Calculated properties

Y2SSe2 (Immm), ε_biax = +3% in the (100) plane, all other strains zero by DFT-PBEsol → calculated energy gap 0.99 eV
ordered Ba0.5Sr0.5GaGe (P4mm) by DFT (LDA) → calculated energy gap 0.00 eV
SnZrScN (P6_3mc), in the unit cell of ScTiSnN by DFT-r2SCAN → calculated energy gap 0.00 eV
Al2GaAs3 (I-4m2), in the unit cell of GaAl2P3 by DD-PBE0 → calculated energy gap 1.71 eV
CdZn3S4 (Amm2) by HLE17 → calculated energy gap 2.91 eV; vs experimental value: Cd0.25Zn0.75S (alloy, P63mc): band gap = 3.2 eV (film, optical absorption)
orthorhombic LaYO3 (Pnma), at 3 GPa by B3LYP → calculated energy gap 6.65 eV
27R-silicon carbide, +3% strain applied along the [1-100] axis by GW (G₀W₀@r²SCAN) → calculated energy gap 2.61 eV; vs experimental value: unstrained SiC (6H, P63mc): band gap = 2.86 eV (300 K)
CaAs2 (Cmcm) by DFT-PBEsol → calculated energy gap 0.00 eV
CdBaOSe (P6_3mc) by r²SCAN+rVV10 → calculated energy gap 2.10 eV
β-tin Ge (I41/amd) by HISS → calculated energy gap 0.00 eV
Mo3C2P (R32) by PBEsol+DMFT → calculated energy gap 0.00 eV
ordered Cs0.5Na0.5MgAs (P4mm) by SCAN → calculated energy gap 1.16 eV
MnHg2MgTe4 (P-4m2) by HISS (remark: not the ground state) → calculated energy gap 1.36 eV
ordered SnSe0.5S1.5 (C2) by DFT-PBEsol → calculated energy gap 1.49 eV
VZrB4 (P6/mmm), in the unit cell of TaVB4 by OFR2 → calculated energy gap 0.00 eV
molybdenum mononitride (I4/mmm), in the unit cell of CrN by DFT-r2SCAN → calculated energy gap 0.00 eV; vs experimental value: unstrained MoN (hexagonal, ordered, P63mc): band gap = 0 eV (a metal, no gap)
SnInAg10 (C2/m) by optB88-vdW → calculated energy gap 0.00 eV
magnesium sulfide (R3m), in the unit cell of MgSe by DD-RSH-CAM → calculated energy gap 4.61 eV
Al4NP2As (R3m), on the lattice of Ga4NP2As by DFT-r2SCAN → calculated energy gap 0.23 eV
PbB2GeO6 (R-3) by AK13 → calculated energy gap 4.76 eV
InPd4Sr (F-43m) by DFT-HSE06 → calculated energy gap 0.00 eV
Cu4CdCaO6 (Pmm2), -3% (100) biaxial strain by HSE12s → calculated energy gap 0.00 eV
ordered Mg0.5Hg0.5Te (Pmn2_1), under an applied pressure of 1 GPa by HISS → calculated energy gap 1.74 eV
Bi2SnZn (I-42d), +0.75% strain applied along the [001] axis by HISS → calculated energy gap 0.00 eV